formula & symmetry & system & method & remark & result & lab value \\
\hline
HfSnO4 & Cmmm & neutral Hf_Sn, 24-site supercell & DFT-PBE & - & mean outward shift of the defect site's first shell of neighbours -0.001 Å; largest shift of a host atom 0.008 Å & - \\
orthorhombic copper germanium selenide & - & (010) surface plane, film 17.8 angstroms in thickness & DFT-PBE & - & surface energy 0.23 J/m² & - \\
tetratantalum hafnium pentacarbide & C2/m & neutral H_i, 30-site supercell & r²SCAN+D3(BJ) & - & density of states within about 0.4 eV of the Fermi level 0.259 states/eV per atom & - \\
chalcopyrite magnesium silicon nitride & - & (110) surface plane, film 14.7 angstroms in thickness & DFT-PBE & - & calculated band gap 2.75 eV & bulk MgSiN2 (wurtzite-type superstructure, orthorhombic, Pna21): band gap 5.6 eV (powder, X-ray absorption and emission spectroscopy) \\
CaGa2C2 & P2/m & (110) surface plane, film 7.7 angstroms in thickness & r²SCAN+rVV10 & doubtful: it includes the strain energy of another functional's geometry & surface energy 0.52 J/m² & - \\
CoNiSi2 & Pmc21 & (010) surface plane, film 5.7 angstroms in thickness & DFT (r2SCAN) & doubtful: it includes the strain energy of another functional's geometry & surface energy 3.27 J/m² & - \\
ferroelectric lithium metaniobate & R3c & (11-20) surface plane, film 5.1 angstroms in thickness & DFT (r2SCAN) & - & surface energy 1.03 J/m² & - \\
Hf2SnS6 & - & sheet & RPBE & - & ionization potential 6.45 eV & - \\
ScVSn2 & Pmn21 & (100) surface plane, film 4.2 angstroms in thickness & DFT (LDA) & - & density of states within about 0.2 eV of the Fermi level 1.015 states/eV per atom; spin polarisation near the Fermi level 27.62 %; largest spin moment on one atom 2.570 μB & - \\
triclinic ruthenium tetraphosphide & - & (001) surface plane, film 4.7 angstroms in thickness & DFT-PBEsol & - & work function 4.92 eV & - \\
CuPt-ordered Ga2PAs & R3m & (11-20) surface, 7.8 Å film & DFT (LDA) & - & electron affinity 4.23 eV & - \\
CrBr2Cl & - & sheet & PBE+rVV10L+U & - & net moment 0.75 μB per atom & - \\
3C-SiC & F-43m & As substituting for C, 1 in 27 & TASK & doubtful & net spin moment of the cell 0.333 μB; largest spin moment on one atom 0.005 μB & - \\
Al2CTe & R3m & - & DFT-PBEsol & - & elastic constant C44 19.30 GPa & - \\
Ba2SrCo3O6 & C2 & - & DFT-PBE & - & density of states within about 0.4 eV of the Fermi level 0.556 states/eV per atom; spin polarisation near the Fermi level -69.55 %; largest spin moment on one atom 2.393 μB & - \\
K2TaNbO6 & R3m & - & DFT-PBEsol & doubtful: it includes the strain energy of another functional's geometry & energy of formation -2.66 eV per atom & - \\
cubic cadmium difluoride & - & (110) surface plane, film 3.8 angstroms in thickness & DFT (LDA) & - & ionization potential 8.26 eV & CdF2 (Fm-3m): ionisation energy 11.7 eV (photoemission threshold, UPS) \\
Ti3Nb3Al2C4 & P3m1 & - & PET-OMAD-S (machine-learned potential) & - & bulk modulus 163 GPa & - \\
CoAu3Cu2Sn6 & P-3m1 & (10-10) surface, 3.6 Å film & DFT-PBEsol & - & surface energy 0.78 J/m² & - \\
In6P2As3Sb & Cm & - & DFT-PBEsol & - & energy of formation -0.16 eV per atom & - \\
magnesium metasilicate & - & (100) film, approximately 10 Å thick, indexed in the ordered unit cell, with Ti on the outermost Si sites & DFT-PBEsol & - & mean distance to the nearest neighbour 1.823 Å; height between the outermost atoms 9.482 Å; distance from a replaced site to the nearest atom of the rest of the film 1.765 Å & - \\
Hf3NbN4 & Pm-3m & Zr substituting for Hf, 16.7% Zr & DFT-PBE & - & lattice constant a 4.522 Å; mean distance from the doped site to its 6 nearest neighbours 2.290 Å; change in volume per atom 0.468 % & - \\
wurtzite gallium monoarsenide & P63mc & - & DFT (r2SCAN) & - & volume 22.7 Å³ per atom & GaAs (F-43m): volume 22.59 Å³/atom (diffraction) \\
cobalt monoboride & Pnma & (001) surface plane, film 5.8 angstroms in thickness & DFT (LDA) & - & work function 5.40 eV & - \\
B1 lithium hydride & - & - & DFT-PBEsol & - & static permittivity 14.1 & static permittivity 13.2 (298 K, 6Li isotope) \\
GaBNP & P-6m2 & - & SevenNet-0+D3(BJ) (machine-learned potential) & doubtful: it relaxed to a cell whose proportions differ from the given one's by over 8% & volume 14.0 Å³ per atom & - \\
Fe2Co & - & (010) film, about 8 Å thick ({110} on the underlying cubic axes), with Mn for the outermost Fe & DFT-PBEsol & - & mean distance to the nearest neighbour 2.374 Å; height between the outermost atoms 6.054 Å; distance from a replaced site to the nearest atom of the rest of the film 2.380 Å & - \\
LuLaTe6 & Amm2 & sheet, 2-layer & PBE+D3(BJ) & - & mean distance to the nearest neighbour 3.110 Å; height between the outermost atoms 21.93 Å; mean spacing of the layers 12.74 Å & - \\
TiWMo2Al12 & P-1 & - & PET-OMat-S (machine-learned potential) & doubtful: the cell and its end members may not have kept one structure & energy of mixing from TiMoAl6 and WMoAl6 in the C2/m structure -7.624 meV/atom & - \\
RhCu2Ag & P2/m & - & DFT (LDA) & - & density of states within about 0.4 eV of the Fermi level 0.677 states/eV per atom & - \\
SiGe & R3m & Mn substituting for Si (next to 1 Ge and 3 Si), under +2.4% of biaxial strain in the (0001) plane ({111} on the underlying cubic axes), 25% Mn & DFT-PBEsol & - & lattice constant a 8.044 Å; lattice constant c 9.284 Å; mean distance from the doped site to its 4 nearest neighbours 2.392 Å; change in volume per atom -2.647 % & - \\
Ba2SnPbTi4O12 & Amm2 & - & DFT-PBE & - & energy of formation -2.73 eV per atom & - \\